Calculated properties

[GGA-PBE] RuLaBa₂O₆ [R3̄, no. 148]: volume per atom = 16.0 Å^3/atom [observed: RuLaBa2O6 (P-1): volume = 15.59 Å³/atom (diffraction)]
[PET-OMAD-S (machine-learned potential)] ordered Ge₂.₅Si₀.₅N₄ [Pm, no. 6], uniaxially strained by +0.75% along [010]: volume per atom = 12.1 Å^3/atom
[GGA-PBEsol] PtHf₃C₃Sn [P3m1, no. 156], at 6 gigapascals: volume per atom = 16.6 Å^3/atom
[PET-OMat-S (machine-learned potential)] trirutile Ta₂ZnO₆: volume per atom = 11.9 Å^3/atom [observed: Ta2ZnO6 (Pbcn): volume = 11.32 Å³/atom (diffraction)]
[GGA-PBEsol] SnTiPb₂O₆ [I4mm, no. 107], +0.8% biaxial strain parallel to (001): volume per atom = 13.0 Å^3/atom
[GGA-PBE] monoclinic ZrO2 [P21/c], -0.8% biaxial strain in the (100) plane: volume per atom = 11.9 Å^3/atom [observed: unstrained ZrO2 (P21/c): volume = 11.74 Å³/atom (diffraction)]
[PET-OMAD-S (machine-learned potential)] TaTi [Cmmm, no. 65], +0.5% biaxial strain parallel to (010): volume per atom = 17.0 Å^3/atom
[PET-OMAD-S (machine-learned potential)] MgTiO3 [P4mm], at 10 GPa: volume per atom = 10.9 Å^3/atom [observed: MgTiO3 (R-3) at ambient pressure: volume = 10.25 Å³/atom (diffraction)]
[DFT-LDA] AlBN₂ [P6̄m2, no. 187] (remark: doubtful: it relaxed to a cell whose proportions differ from the given one's by over 8%): volume per atom = 10.4 Å^3/atom
[r2SCAN+SOC] Pd [Fm-3m]: volume per atom = 15.0 Å^3/atom [observed: volume = 14.75 Å³/atom (diffraction)]
[GGA-PBE] CuTa [R3̄m, no. 166]: volume per atom = 15.7 Å^3/atom
[MACE-MPA-0 (machine-learned potential)] Fe₄ZrSr [F4̄3m, no. 216], at 12 gigapascals: volume per atom = 14.7 Å^3/atom
[SevenNet-l3i5 (machine-learned potential)] ZrGe2SiO8 [C2], -3% biaxial strain in the (001) plane: volume per atom = 17.4 Å^3/atom
[PET-OMat-S (machine-learned potential)] NbCrCSi [R3m, no. 160], +2% biaxial strain parallel to (0001): volume per atom = 12.9 Å^3/atom
[GFN1-xTB (tight binding)] Ru, +1.5% biaxial strain parallel to (101̄0): volume per atom = 14.4 Å^3/atom [observed: unstrained Ru (P63/mmc): volume = 13.57 Å³/atom (diffraction)]
[DFT-LDA] Ge2In2STe4 [Cm]: volume per atom = 27.0 Å^3/atom
[r²SCAN] trogtalite (CoSe₂): volume per atom = 16.3 Å^3/atom [observed: volume = 16.76 Å³/atom (diffraction)]
[PET-OMat-S (machine-learned potential)] rock-salt RbCl [Fm3̄m, no. 225], at 0.5 gigapascals: volume per atom = 36.4 Å^3/atom [observed: RbCl (Fm-3m) at ambient pressure: volume = 35.63 Å³/atom (diffraction)]
[PET-MAD-S 1.6 (machine-learned potential)] Si₃N₄ [P6₃/m, no. 176], p = 20 GPa, P63 before relaxation: volume per atom = 9.7 Å^3/atom [observed: Si3N4 (P63/m) at ambient pressure: volume = 10.39 Å³/atom (200 K, diffraction)]
[GFN1-xTB (tight binding)] wurtzite GaAs [P6₃mc, no. 186], +1% biaxial strain parallel to (101̄0): volume per atom = 24.4 Å^3/atom [observed: unstrained GaAs (F-43m): volume = 22.59 Å³/atom (diffraction)]
[WC] AgLiB₂Si₂ [P3̄m1, no. 164], at 1.5 gigapascals: volume per atom = 13.1 Å^3/atom
[r²SCAN] Fe3NiB2 [Cmcm], -2% biaxial strain in the (001) plane: volume per atom = 8.8 Å^3/atom
[GGA-PBE] hexagonal AlPdY, -3% biaxial strain parallel to (112̄0): volume per atom = 19.6 Å^3/atom
[PET-OMAD-S+D3(BJ) (machine-learned potential)] InTe [R3m]: volume per atom = 32.7 Å^3/atom [observed: InTe (Fm-3m): volume = 29.22 Å³/atom (diffraction)]